Formula	Space group	System	Theory	Remark	Result	measured
CsBa2AsBr2	P-6m2, hexagonal	biaxially strained by +1.5% in the (0001) plane, cell otherwise fixed	PBE	doubtful	static permittivity 14	-
AgSbCl4	P-1, triclinic	-	PBE+D3(BJ)	-	density of states within about 0.2 eV of the Fermi level 0.602 states/eV per atom	-
sodium sulfide Na2S	P6_3/mmc, hexagonal	-	PW91	-	calculated smallest direct gap 1.795 eV	-
hafnium vanadium nitride HfV4N5	Immm, orthorhombic	-	GFN1-xTB (tight binding)	-	shear modulus (Hill average) 67.19 GPa; Young's modulus (Hill average) 179.5 GPa; Poisson's ratio (Hill average) 0.336; longitudinal speed of sound in a polycrystal 5.540 km/s; transverse speed of sound in a polycrystal 2.755 km/s; elastic Debye temperature 451.3 K	-
NiTiO2Br2	-	sheet	RPBE	-	largest spin moment on one atom 1.471 μB	-
spinel MnGa2O4	-	-	PBEsol	-	volume 11 Å³/atom	-
ordered PdSe1.5S0.5	Pc, monoclinic	at a pressure of 2 GPa	rev-vdW-DF2	-	lattice constant a 6.148 Å; lattice constant b 6.050 Å; lattice constant c 6.148 Å; density 6.998 g/cm³; mean distance to the nearest neighbour 2.408 Å; shortest distance from S to its first shell of neighbours 2.284 Å	-
Pd3Pb2S2	R-3m	-2% uniaxial strain along [11-20]	PBEsol	-	energy relative to the unstrained cell 1.491 meV/atom; uniaxial stress, positive in tension -1.224 GPa	-
manganese thallium vanadium oxide MnTl2V2O8	P4bm, tetragonal	-	PBE+U	-	calculated gap between filled and empty bands at the mesh's k-points, which can be wider than the band gap (0 if under 0.1 eV) 1.11 eV	-
hafnium tungsten titanium oxide HfWTi2O8	Pmmm, orthorhombic	-	PBEsol	doubtful	net moment 0.1 μB/atom	-
In3PAs2	I-4m2, tetragonal	-	revPBE+D3(BJ)	-	calculated band gap 0.0 eV	In3PAs2 (alloy, F-43m): band gap 0.7 eV (0 K, transmission edge and photoluminescence)
Y2Ti2O5S2	I4/mmm	-	PBEsol	without LO-TO splitting	top optical phonon 868 cm-1	-
SnGeSi4	P3m1	+0.75% uniaxial strain along [1-100]	HSE06	doubtful: the step to a band edge, which was taken from another method's bands, may not hold here	calculated band gap 0.7 eV	-
ordered ZrS1.25Se0.75	-	free-standing 2D crystal, isotropic in-plane strain of +1.6%	r2SCAN	-	calculated band gap 1.2 eV	-
ordered Sn0.5Si0.5O2	Cmmm, orthorhombic	uniaxial strain ∥ [100]: -1.6%	PBEsol	-	longest distance from Si to its first shell of neighbours 1.877 Å; mean transverse strain 0.367 %	-
lithium lead oxide Li2PbO2	P2_12_12_1, orthorhombic	-	MACE-MPA-0 (machine-learned potential)	-	energy of formation -1.6 eV/atom	-
palladium nickel telluride Pd3NiTe4	R3m, rhombohedral	-	SevenNet-l3i5 (machine-learned potential)	doubtful: it includes the strain energy of another functional's geometry	energy of formation -0.3 eV/atom	-
Ga2O3	R3m	-	SCAN	-	volume 10 Å³/atom	Ga2O3 (C2/m): volume 10.44 Å³/atom (273 K, diffraction)
lithium manganese gallium oxide Li2Mn3GaO8	P2/c, monoclinic	-	PBE+U	-	energy of formation -2.1 eV/atom	-
hafnium zirconium molybdenum nitride Hf2Zr3MoN6	Cm, monoclinic	-	PBE	-	shortest distance from Hf to its first shell of neighbours 2.240 Å; longest distance from Hf to its first shell of neighbours 2.299 Å	-
ordered Sn0.25Ge0.75Te	C2/m, monoclinic	uniaxial strain ∥ [001]: +1.6%	PBEsol	-	energy relative to the unstrained cell 1.363 meV/atom; uniaxial stress, positive in tension 0.908 GPa	-
HfMoNi intermetallic	Imma, orthorhombic	-	SevenNet-0 (machine-learned potential)	-	energy of formation -0.3 eV/atom	-
W4NS	I-4m2, tetragonal	in the unit cell of W4CS	PBE	-	density of states within about 0.2 eV of the Fermi level 0.870 states/eV per atom	-
CdI2-type MgBr2	P-3m1	+1% biaxial strain in the (0001) plane, other dimensions held	PET-OMat-S+D3(BJ) (machine-learned potential)	-	energy relative to the unstrained cell 1.361 meV/atom; mean in-plane stress, positive in tension 0.783 GPa	-